r2SCAN+rVV10 run on CuGa2AsTe2 (#119), (001) facet finished: E_surf = 0.54 J m-2
LDA against the same mixture relaxed again run on Ca6ZrS8 (#225), compare: mixture finished: energy above the competing phase assemblage in the local-density approximation = -4 meV per atom
HSE06 hybrid DFT run on MgAlBO4 (#62) finished: atomic volume = 8.6 Å³/atom [observed: volume = 8.66 Å³/atom (diffraction)]
r2SCAN+rVV10 run on Sc4SbTe3 (I4/mmm) finished: bulk modulus B = 70 GPa
r2SCAN+U+rVV10 run on Ti2SnO6 (#162), (2-1-12) facet finished: E_surf = 1.42 J m-2
r2SCAN meta-GGA run on ordered RhIn0.75Ga0.25 (#123) finished: bulk modulus B = 179 GPa
r2SCAN meta-GGA run on Ca24Hf3IrO32 (#221) finished: density = 4.26 g cm⁻³, E_compound − E_competing phases = 15 meV per atom, atomization energy per atom = 5.99 eV per atom
HSE06+D3 run on Pb2Bi2Te5 (#164) finished: computed electronic band gap = 0.81 eV
r2SCAN meta-GGA run on ThNiSi (I41md) finished: modulus of elasticity in shear = 42 GPa, tensile modulus = 113 GPa
r2SCAN meta-GGA run on Ba3Pb2MgO8 (#6), (110) facet finished: E_surf = 0.59 J m-2
r2SCAN meta-GGA run on Ti11IrB24 (R-3m), (10-11) surface finished: WF = 4.63 eV
RPBE run on L10 iron palladium (#123), (101) facet finished: E_ads(O) from RPBE = -0.054 eV
r2SCAN+rVV10 run on Sc3BiO (#221) finished: atomic volume = 18.0 Å³/atom
r2SCAN meta-GGA run on ScPt2Al (Fm-3m) finished: atomic volume = 16.0 Å³/atom
r2SCAN meta-GGA run on Mn2Ti3O8 (#212) finished: E_form = -2.92 eV per atom
r2SCAN meta-GGA run on Pd2Te (Pnma), interstitial S finished: partial atomic volume of a single added S atom = 27.2 Å³, change in total magnetization of the cell upon insertion of one S atom = 0.00 μB
HSE06 hybrid DFT run on Pb2CdTeO6 (#14) finished: computed electronic band gap = 3.33 eV
the study of a defect in DD-RSH-CAM (with r2SCAN+rVV10's lattice and size correction) run on Cd4Te6O13Cl6 (P-1), interstitial Cd finished: donor level below the CBM (DD-RSH-CAM) = 2.15 eV, distance of the deepest charge transition level from the closer band edge, calculated with DD-RSH-CAM = 2.15 eV
r2SCAN+rVV10 run on wurtzite CdSe (P63mc) finished: atomic volume = 28.4 Å³/atom [observed: volume = 28.05 Å³/atom (diffraction)]
r2SCAN+U+rVV10 run on ScWO4 (#13) finished: density = 7.15 g cm⁻³
r2SCAN meta-GGA run on ZrCuSiAs (P4/nmm), (001) surface, slab: large finished: chlorine adsorption energy calculated with the r²SCAN functional = -1.72 eV
r2SCAN meta-GGA run on UNi8 (#139) finished: computed electronic band gap = 0.00 eV
an optimally tuned hybrid (PBE-based, with a spin-orbit correction) run on Cu2HfSe3 (#12) finished: computed E_g,dir − E_g,fund (OT hybrid functional) = 0.28 eV
r2SCAN+rVV10 run on LaCr4N4 (#87) finished: atomic volume = 11.1 Å³/atom
r2SCAN meta-GGA run on Ga16WTe8Se31 (#8), (010) facet finished: E_vac − E_VBM = 5.86 eV
r2SCAN meta-GGA run on PbZrF6 (lead hexafluorozirconate) (#12), (110) facet finished: E_surf = 0.39 J m-2
r2SCAN+rVV10, against HSE06's band edges run on MgZnSn2As4 (#82), silver-for-zinc substitution finished: acceptor level above the VBM = 0.17 eV, depth of the deepest CTL from the closest band edge = 0.17 eV, defect emission peak energy = 0.74 eV, classical capture barrier height in the configuration coordinate diagram = 2.02 eV
the study of a defect (r2SCAN, against HSE06's band edges) run on Zn2Ti3O8 (#186), copper-for-titanium substitution finished: mid-gap defect formation energy in the most favourable chemical-potential limit = 1.24 eV
r2SCAN+rVV10 run on ScTaC2 (R-3m) finished: modulus of elasticity in shear = 191 GPa, tensile modulus = 456 GPa
r2SCAN meta-GGA run on Sc3AgGa2 (#164) finished: density = 5.52 g cm⁻³, E_compound − E_competing phases = 28 meV per atom, atomization energy per atom = 3.98 eV per atom, density of states at the Fermi energy = 0.61 per eV per atom
r2SCAN+rVV10 run on FeCrTeO6 (P42nm) finished: computed electronic band gap = 0.94 eV
r2SCAN meta-GGA run on InAsF6 (R-3) finished: atomic volume = 15.1 Å³/atom